Computed values

formula, space group, theory, volume [Å³/atom], measured
GeTiO3, No. 99, MACE-MPA-0 (machine-learned potential), 13.5, -
ordered Sn0.5Ge0.5, No. 216, DFT-PBE, 29.9, -
InSc5N6, No. 65, MACE-MPA-0 (machine-learned potential), 11.7, -
SnNiRuSi, No. 31, DFT-r2SCAN, 15.6, -
Al4As3P, P-43m, MACE-MPA-0 (machine-learned potential), 22.6, -
In2Al3Sb5, R3m, MACE-MPA-0 (machine-learned potential), 32.2, -
Ti2CaBaO6, No. 123, DFT-PBE, 12.3, -
anatase-type ZrO2, I41/amd, CHGNet 0.3.0 (machine-learned potential), 14.9, ZrO2 (P21/c): volume 11.72 Å³/atom (diffraction)